DFT results

Compound  Symmetry  System  Theory  Remark  Result  observed
LaYRu₂Si₂  P4mm, no. 99  Ti-on-Y substitution (Ti_Y), sublattice concentration 1/4  HSE06  doubtful: it includes the strain energy of another functional's geometry  substitution energy 0.86 eV  -
ordered Hf₀.₅Ti₀.₅Se₂  Imma, no. 74  -  MACE-MPA-0 (machine-learned potential)  -  lowest optical phonon at the zone centre (negative if imaginary) 39.93 cm⁻¹  -
Pd₂Pt₆Si  Immm, no. 71  -  r²SCAN  -  formation energy -0.16 eV per atom  -
CaYSe2  P4/mmm  Zr substituting for Ca, 1 in 8  r²SCAN  -  lattice constant a 4.101 Å; lattice constant c 5.789 Å; mean distance from the doped site to its 6 nearest neighbours 2.852 Å; change in volume per atom -1.228 %  -
NbW₃S₆Te₂  Cm, no. 8  neutral S vacancy (V_S) (site 2 of 6), supercell of 24 atoms  HSE06+D3(BJ)  -  density of states within about 0.4 eV of the Fermi level 0.226 states/eV per atom  -
Rb₂ZrCl₄Br₂  I4/m, no. 87  (101) facet, film 11.9 angstroms in thickness  HSE12  -  calculated smallest direct gap 4.989 eV  bulk Rb2ZrCl4Br2 (alloy, Fm-3m): optical gap 3.78 eV (optical band gap)
SrBiAs  Cmcm, no. 63  (001) facet, film 4.3 angstroms in thickness  HSE12  doubtful  density of states within about 0.2 eV of the Fermi level 0.662 states/eV per atom  -
periclase (MgO)  -  Rh-on-Mg substitution (Rh_Mg), sublattice concentration 1/27  r²SCAN  -  lattice constant a 4.216 Å; mean distance from the doped site to its 6 nearest neighbours 2.185 Å; change in volume per atom 0.798 %  -
OsAl  -  film, in (110) orientation,, approx. thickness 11 Å, Fe instead of the outermost Os  WC  -  net magnetic moment 0.46 μB per atom  -
skippenite (Bi₂Se₂Te)  R-3m, no. 166  Cd-on-Bi substitution (Cd_Bi), sublattice concentration 1/14  PET-OMat-S+D3(BJ) (machine-learned potential)  -  substitution energy 0.14 eV  -
Ca2Rh4GaSn3  C222  Pb substituting for Sn (4-fold site), 1 in 9  HISS  -  density of states within about 0.4 eV of the Fermi level 0.358 states/eV per atom  -
Ti₂V₂CN₃  R-3m, no. 166  -  PBEsol  -  bulk modulus 312 GPa  -
Ba₂PtSi  Amm2, no. 38  Zn-on-Si substitution (Zn_Si), sublattice concentration 1/8  PBEsol  -  density of states within about 0.4 eV of the Fermi level 0.688 states/eV per atom  -
D022 NbPd₃  I4/mmm, no. 139  Sr-on-Nb substitution (Sr_Nb), sublattice concentration 1/9  r²SCAN  -  lattice constant a 3.936 Å; lattice constant c 8.061 Å; mean distance from the doped site to its 12 nearest neighbours 2.921 Å; change in volume per atom 2.238 %  -
Sr2AuZn3  Fmmm  neutral Zn vacancy (site 1 of 2), 36-atom cell  r²SCAN+SOC  -  density of states within about 0.4 eV of the Fermi level 0.579 states/eV per atom  -
U3O8  Cmmm  (100) surface, 10.4 Å film  PBEsol  -  mean distance to the nearest neighbour 2.100 Å; distance between the film's outermost nuclei 9.309 Å; shortest distance between two atoms 2.062 Å  -
ordered Na₀.₇₅Li₀.₂₅S  C222, no. 21  -  HSE06  doubtful  hole mass (harmonic mean over directions) 1.059 m_e  -
D019 Fe₃Ge  -  (10-11) facet, film 6.0 angstroms in thickness  r²SCAN  doubtful  work function 4.01 eV  -
CoNiCu  P4mm, no. 99  -  EAM (force field)  without LO-TO splitting  highest zone-center phonon frequency 309 cm⁻¹  -
RuSe₂  C2/m, no. 12  2D form, 2L  r²SCAN+D3(BJ)  -  electron affinity 4.46 eV  -
LaRh₂Pt₃  Cmmm, no. 65  -  r²SCAN+rVV10  -  density of states within about 0.4 eV of the Fermi level 0.733 states/eV per atom  -
Ca₅ZnO₆  C2/m, no. 12  (010) facet, film 14.9 angstroms in thickness  HSE06  -  electron affinity 1.08 eV  -
Pd₂In  Pnma, no. 62  Au-on-Pd substitution (Au_Pd) (site 1 of 2), sublattice concentration 1/16  r²SCAN+rVV10  -  substitution energy 0.36 eV  -
MgO2  Pa-3  (110) surface, 5.1 Å film  mBEEF  -  calculated smallest direct gap 2.680 eV  MgO2 (Pa-3): optical gap 4.41 eV (nanostructure, UV-Vis absorption)